We ran PBE on the (100) surface of CaPd2Ge2 (I4/mmm) (6.5 Å film) and found that its work function is 3.94 eV.
When the (100) surface of SrPbCuO3 (Imm2) (5.3 Å film) is calculated with PBEsol, the work function is 3.00 eV.
When a (110)-oriented surface of tetragonal YInN$_{2}$ (#123) (d$_{slab}$ = 7.2 Å) is calculated with PBE, the work function is 3.73 eV.
When a (11-20)-oriented surface of anti-CdI2-type argentous oxide (d$_{slab}$ = 4.6 Å) is calculated with r2SCAN, the work function is 5.20 eV.
When a (010)-oriented surface of monoclinic W$_{2}$MoGe$_{2}$Si$_{4}$ (#12) (d$_{slab}$ = 4.6 Å) is calculated with r2SCAN, the work function is 4.66 eV.
In the lab, Fe (Im-3m) shows a work function of 4.81 eV ((111) face). When the (111) surface of Fe (Fm-3m) (21.6 Å film) is calculated with PBE (remark: doubtful), the work function is 4.61 eV.
When a (001) slab of Sr$_{2}$VO$_{4}$ (t ≈ 13 Å, outermost Sr atoms replaced with Pb) is calculated with HSE06 (remark: doubtful: this k-mesh is coarse for a metal), the work function is 3.73 eV.
We ran PBEsol on the (001) surface of PaC2 (I4/mmm) (15.2 Å film) and found that its work function is 4.63 eV.